With DFT (r2SCAN), we obtain for CoAgF5 (space group C2/c) a cell volume per atom of 13.7 Å3/atom. When CoAgF5 (C2/c) is measured, the volume is 13.41 Å³/atom (293 K, diffraction). Calculations on CrNaH4 (space group P2_1) with hybrid DFT (HSE06) yield a calculated bandgap of 3.80 eV. Calculations on LaBa3Sb3 (space group R3c) with DFT (r2SCAN) yield a magnetization M of 0.00 μB per atom. With DFT (r2SCAN), we obtain for CaLaBi (space group I4/mmm) a magnetization M of 0.00 μB per atom. Calculations on MnMgBa2O6 (space group Fm-3m) with DFT-PBE yield a cell volume per atom of 12.7 Å3/atom. Calculations on CaGeSe2 (space group R-3m) with PBEsol, harmonic yield a PBEsol frequency of the lowest zone-center optical mode (imaginary given as negative) of 66 cm-1, a PBEsol wavenumber of the highest mode at q = 0 with no LO-TO correction of 219 cm-1, a lowest phonon frequency at cell-doubling q-points (PBEsol, negative if imaginary) of 52 cm-1, a GGA-PBEsol frequency of the leading phonon instability (negative, 0 if absent) of 0 cm-1, an ω_max (PBEsol phonons) of 252 cm-1 and a centroid of the PBEsol phonon density of states of 126 cm-1. Calculations on CdSO4 (space group Cmcm) with DFT (r2SCAN) yield a shear modulus of elasticity of 29 GPa and an E-modulus of 76 GPa. With hybrid DFT (HSE06), we obtain for CsLiWO4 (space group F-43m) a magnetization M of 0.00 μB per atom. With r²SCAN+D4, we obtain for GeCH6 (space group R3) a volumetric mass density of 1.64 g cm⁻³ and a decomposition energy ΔE_d (compound minus competing phases) of 122 meV/atom. Calculations on Sr3P2S8 (space group P-3m1) with r²SCAN+rVV10 yield a calculated E_g (direct) of 1.92 eV. Calculations on YTaO3(TeO3) (space group P21/m) with DFT-PBE yield a cell volume per atom of 17.2 Å3/atom. Calculations on AgAlP2Se6 (space group C2) with hybrid DFT (HSE06) yield a calculated bandgap of 2.02 eV. In the lab, AgAlP2Se6 (monoclinic) shows a band gap of 2.42 eV. Calculations on antifluorite K2O with DFT (r2SCAN) yield a volumetric mass density of 2.43 g cm⁻³, a decomposition energy ΔE_d (compound minus competing phases) of -206 meV/atom and an atomization energy per atom of 2.68 eV/atom. Experiment gives it a density of 2.35 g/cm³ and a cohesive energy of 2.72 eV per atom (heats of formation). With r²SCAN+rVV10, we obtain for LiRbS (space group P4/nmm) a magnetization M of 0.00 μB per atom. With DFT (r2SCAN), we obtain for PtLi2O3 (space group C2/m) (no spin) a calculated E_g (direct) of 1.70 eV. In the lab, PtLi2O3 (C2/m) shows a band gap of 2.3 eV (UV-visible reflectance). With r²SCAN+rVV10, we obtain for VLuO3 perovskite a magnetization M of 0.40 μB per atom. With r²SCAN+U, we obtain for Mo2V3Fe3O18 (space group P3) a calculated bandgap of 2.34 eV. Calculations on PdCaAs (space group P6_3/mmc) with DFT (r2SCAN) yield a magnetization M of 0.00 μB per atom. Calculations on CeRh2In (space group I4/mmm) with DFT-PBE yield a maximum on-site magnetic moment of 0.27 Bohr magnetons, a μ_0M_s of 0.04 T, an abs((N_↑ − N_↓)/(N_↑ + N_↓)) at E_F of 60 % and a FM stabilisation energy against the most favourable competing order of 2 meV per magnetic atom. With r²SCAN+rVV10, we obtain for NbRbI3 (space group P6_3/mmc) a cell volume per atom of 37.3 Å3/atom. With DFT (r2SCAN), we obtain for In2AgPSe2 (space group I-4m2) a cell volume per atom of 27.3 Å3/atom. With r²SCAN+U+rVV10, we obtain for CrMoCl6 (space group P-31m) a volumetric mass density of 3.05 g cm⁻³ and a decomposition energy ΔE_d (compound minus competing phases) of 52 meV/atom. Calculations on Pt2LiO3 (space group C2/m) (no spin) with DFT (r2SCAN) yield a formation energy per atom of -0.83 eV/atom. Calculations on demicheleite-(I) (BiSI) with DD-r²SCANH with spin-orbit coupling yield a calculated bandgap of 1.86 eV. In experiments on it, the band gap is 1.51 eV (powder, diffuse reflectance).